{"compound": "orthorhombic CoNi3B2", "space_group": "Fmm2, orthorhombic", "system": "[001] axis strained uniaxially by -1.5%", "method": "DFT-PBE", "V/N [A^3/atom]": 8.7}
{"compound": "zinc-blende SiGe", "space_group": "F-43m", "system": "at 1 GPa", "method": "PET-OMat-S (machine-learned potential)", "V/N [A^3/atom]": 21.7}
{"compound": "GaAl2N3", "space_group": "P3m1", "system": "+0.5% biaxial strain in the (0001) plane", "method": "PET-OMAD-S (machine-learned potential)", "V/N [A^3/atom]": 10.9}
{"compound": "trigonal Mg3SbBi", "space_group": "P3m1, trigonal", "system": "under biaxial strain of +1.6% in the (0001) plane", "method": "MACE-MPA-0 (machine-learned potential)", "V/N [A^3/atom]": 28.6}
{"compound": "stannite Cu2HgGeS4", "space_group": "I-42m", "method": "DFT (LDA)", "V/N [A^3/atom]": 19.2, "experimental value": "volume 19.84 Å³/atom (diffraction)"}
{"compound": "α-manganese telluride", "method": "PET-OMat-S (machine-learned potential)", "remark": "doubtful: it relaxed to a cell whose proportions differ from the given one's by over 8%", "V/N [A^3/atom]": 23.2, "experimental value": "volume 26.62 Å³/atom (diffraction)"}
{"compound": "wurtzite MgTe", "space_group": "P63mc", "system": "+2% biaxial strain in the (0001) plane", "method": "PET-OMat-S (machine-learned potential)", "V/N [A^3/atom]": 35.3, "experimental value": "unstrained MgTe (P63mc): volume 33.00 Å³/atom (diffraction)"}
{"compound": "tetragonal Mn2Fe2PtNi5", "space_group": "P4mm, tetragonal", "system": "[001] axis strained uniaxially by +1%", "method": "r2SCAN+rVV10", "V/N [A^3/atom]": 12.0}
{"compound": "HfPtSe4", "space_group": "C2/m", "method": "r2SCAN+rVV10", "V/N [A^3/atom]": 23.9}
{"compound": "La", "space_group": "Im-3m", "method": "MACE-MPA-0 (machine-learned potential)", "V/N [A^3/atom]": 38.6, "experimental value": "La (Fm-3m): volume 37.03 Å³/atom (diffraction)"}
{"compound": "tetragonal Sr2TiNbO6", "space_group": "P4/mmm, tetragonal", "method": "DFT-PBEsol", "V/N [A^3/atom]": 12.4}
{"compound": "trigonal RePt3SSe7", "space_group": "P3m1, trigonal", "method": "GFN1-xTB (tight binding)", "V/N [A^3/atom]": 18.2}
{"compound": "monoclinic CoNi2Cu", "space_group": "C2/m, monoclinic", "system": "under biaxial strain of -2% in the (001) plane", "method": "EAM (force field)", "V/N [A^3/atom]": 11.0}
{"compound": "rhombohedral CaLa2HfZn4", "space_group": "R-3m, rhombohedral", "system": "[0001] axis strained uniaxially by +2%", "method": "MACE-MPA-0 (machine-learned potential)", "V/N [A^3/atom]": 24.0}
{"compound": "Li4MnCo3O8", "space_group": "R-3m", "method": "CHGNet 0.3.0 (machine-learned potential)", "V/N [A^3/atom]": 8.4}
{"compound": "trigonal WHf3Se2Te6", "space_group": "P3m1, trigonal", "method": "rev-vdW-DF2", "V/N [A^3/atom]": 27.7}